Compound; Space group; System; Functional; Volume [Å³/atom]; experimental value
ordered Sn0.25Ge0.625Si0.125; P3m1; -; PET-OMat-S (machine-learned potential); 27; -
ordered In0.6Ga0.2Al0.2Sb; R3m; -; HSE12s+SOC; 33; -
KLaTe2; R-3m; -; PET-OMAD-S (machine-learned potential); 38; volume = 38.36 Å³/atom (diffraction)
BN; Fmm2; -; rVV10; 9; BN (F-43m): volume = 5.91 Å³/atom (diffraction)
PbCdSn2Se4; P2/m; +0.8% biaxial strain in the (001) plane; LDA; 25; -
YAlF6; Fm-3m; -1.5% biaxial strain parallel to (001); BLYP; 16; -
TaCo2Cu; P4/mmm; -; r²SCAN; 12; -
La4S2TeSeH4; C2/m; +1.5% biaxial strain parallel to (010); r²SCAN; 20; -
CoPtAl2; Pmc2_1; -; GGA-PBEsol; 13; -
YZnSbO; R-3m; -; GGA-PBEsol; 19; -
PtCoO2; R-3m; -; BEEF-vdW; 11; -
ordered Al0.25Ga0.75N; Pmm2; -; GGA-PBEsol; 11; -
LaZnPN; R3m; -; BLYP; 21; -
GaSb; R-3m; -; PET-OMat-S (machine-learned potential); 30; -
ordered Ta0.5Nb0.5P; Pmm2; -1.5% biaxial strain parallel to (010); r²SCAN; 16; -
Na6OS2; P-3m1; -; r2SCAN+D4; 18; -
Ti2CN4; P-3m1; -; r²SCAN; 11; -
HfNb3C2N2; Pmmm; -; r2SCAN+SOC; 11; -
ordered Mg0.2Cd0.8Se0.4Te0.6; R3m; pressurized to 4 GPa; LDA; 29; -
AgGaSe2; P-4m2; [110] axis strained uniaxially by +2.4%; LAK; 26; unstrained AgGaSe2 (I-42d): volume = 24.26 Å³/atom (diffraction)
monoclinic As2Te3; -; [001] axis strained uniaxially by -4.5%; SevenNet-l3i5+D3(BJ) (machine-learned potential); 27; unstrained As2Te3 (C2/m): volume = 28.35 Å³/atom (300 K, diffraction)
RbNa2H3; Immm; -; GGA-PBEsol; 18; -
Zn2SnSeS3; Cm; -; r²SCAN; 23; -
ordered Cd0.25Zn0.75Se0.25Te0.75; R3m; pressurized to 4 GPa; PET-OMAD-S (machine-learned potential); 26; -